{"compound": "TaHf2S2Se4", "space_group": "P3m1", "method": "HSE", "density of states N(E) averaged over approximately E_F ± 0.2 eV [states/eV per atom]": 0.237}
{"compound": "CsGeP", "space_group": "P3m1, no. 156", "method": "r²SCAN", "calculated density [g/cm³]": 4.498, "mean nearest-neighbour distance [angstrom]": 2.817, "a [angstrom]": 3.874, "c [angstrom]": 6.717, "avg. NN distance at the Cs site (6 neighbors) [angstrom]": 3.593}
{"compound": "Cd3Mg3S2Se4", "space_group": "P3m1", "method": "r2SCAN+rVV10", "conduction-band effective mass [m_0]": 0.19}
{"compound": "Zr2PdAu", "space_group": "P4/mmm, no. 123", "method": "GAM", "density of states N(E) averaged over approximately E_F ± 0.2 eV [states/eV per atom]": 1.101, "average v_F [10⁵ m/s]": 4.657, "ħω_p (directional average) [eV]": 6.142, "basal-plane Drude plasma energy ħω_p [eV]": 6.336, "c-axis Drude plasma frequency [eV]": 5.736, "mean ρ_0 × λ over crystal directions [10⁻¹⁶ Ω m²]": 6.895}
{"compound": "Ti2NbSn", "space_group": "P4/mmm, no. 123", "method": "PET-OMat-S (machine-learned potential)", "softest optical mode frequency at q = 0 (negative if unstable) [cm^-1]": 135.2}
{"compound": "Hf2PbC MAX phase", "system": "(0001)-plane biaxial strain: -0.75%", "method": "GGA-PBEsol", "computed bandgap [eV]": 0.00}
{"compound": "Ga4Al3N5P2", "space_group": "Cm, no. 8", "method": "HSE", "computed bandgap [eV]": 0.37}
{"compound": "Ta3Pd2", "space_group": "I4/mmm, no. 139", "system": "(001)-plane biaxial strain: -2%", "method": "EAM (force field)", "mean atomic volume [Å^3/atom]": 17.2}
{"compound": "MgZn2SSe2", "space_group": "I-4m2, no. 119", "method": "PBEsol+D3(BJ)", "harmonic average of the effective mass of holes over crystal directions [m_0]": 0.346}
{"compound": "monoclinic NO2", "space_group": "P21/c, no. 14", "system": "at 6 GPa", "method": "r2SCAN+D3(BJ)", "softest optical mode frequency at q = 0 (negative if unstable) [cm^-1]": 76.92}
{"compound": "Ti2AgCu", "space_group": "P4mm, no. 99", "method": "r²SCAN", "calculated density [g/cm³]": 7.169, "mean nearest-neighbour distance [angstrom]": 2.680, "a [angstrom]": 3.172, "c [angstrom]": 6.149, "avg. NN distance at the Ti site (14 neighbors) [angstrom]": 2.915}
{"compound": "Sc3Se2S2", "space_group": "C2/m, no. 12", "method": "MS-PBEl", "remark": "doubtful: it includes the strain energy of another functional's geometry", "ΔH_f [eV atom⁻¹]": -1.87}
{"compound": "Lu2AlGaW2O12", "space_group": "P-3, no. 147", "method": "GGA-PBEsol", "isotropic shear modulus μ (Hill approximation) [GPa]": 69.34, "modulus of elasticity (Hill average) [GPa]": 167.4, "elastic stiffness c11 [GPa]": 235.1, "elastic stiffness c12 [GPa]": 74.36, "elastic stiffness c13 [GPa]": 33.61}
{"compound": "LaCo2GeP", "space_group": "I4mm, no. 107", "method": "PBEsol+SOC", "density of states N(E) averaged over approximately E_F ± 0.2 eV [states/eV per atom]": 0.633, "largest atomic spin magnetic moment [μB]": 0.685, "magnitude of the largest atomic orbital magnetic moment [μB]": 0.036}
{"compound": "CdHgS2", "space_group": "R3m, no. 160", "system": "at 6 GPa", "method": "PET-OMat-S (machine-learned potential)", "mean atomic volume [Å^3/atom]": 24.2}
{"compound": "Cu3VS3Te", "space_group": "R3m, no. 160", "method": "r²SCAN", "harmonic average of the effective mass of holes over crystal directions [m_0]": 0.586}
{"compound": "ScLaAgCu", "space_group": "F-43m, no. 216", "method": "DFT-LDA", "remark": "doubtful", "average v_F [10⁵ m/s]": 2.743}
{"compound": "CaCuGe", "space_group": "P63/mmc", "method": "DFT-LDA", "remark": "doubtful: it relaxed to a cell whose proportions differ from the given one's by over 8%", "mean atomic volume [Å^3/atom]": 19.5, "lab value": "CaCuGe (Pna21): volume 19.46 Å³/atom (diffraction)"}
{"compound": "Li2SnO3", "space_group": "Cmmm, no. 65", "method": "WC", "isotropic shear modulus μ (Hill approximation) [GPa]": 34.35, "modulus of elasticity (Hill average) [GPa]": 93.37, "ν (Hill average)": 0.359, "v_L (polycrystal) [km s⁻¹]": 5.805, "polycrystalline transverse sound velocity [km s⁻¹]": 2.722}
{"compound": "Hf3Zr2TiSn2", "space_group": "Fmmm, no. 69", "method": "GGA-PBEsol", "ΔH_f [eV atom⁻¹]": -0.33}
{"compound": "Pb6S3SeTe2", "space_group": "C2/m, no. 12", "system": "+1.8% [010]/[100] shear strain", "method": "r²SCAN", "remark": "without LO-TO splitting", "highest phonon wavenumber at q = 0 (without LO–TO splitting) [cm^-1]": 187}
{"compound": "monoclinic Cu2SiS3", "space_group": "Cc, no. 9", "system": "ε_[001] = +3.6%, uniaxial", "method": "r²SCAN", "strain energy [meV per atom]": 7.387, "uniaxial stress σ (positive in tension) [GPa]": 3.789}
{"compound": "B4PSb3", "space_group": "R3m, no. 160", "method": "GGA-PBEsol", "mean atomic volume [Å^3/atom]": 16.2}
{"compound": "ScCuSnS3", "space_group": "P21/m", "method": "SevenNet-l3i5 (machine-learned potential)", "isotropic shear modulus μ (Hill approximation) [GPa]": 21.06, "modulus of elasticity (Hill average) [GPa]": 54.28, "ν (Hill average)": 0.289, "v_L (polycrystal) [km s⁻¹]": 3.976, "polycrystalline transverse sound velocity [km s⁻¹]": 2.167, "Debye temperature derived from elastic moduli [K]": 265.3}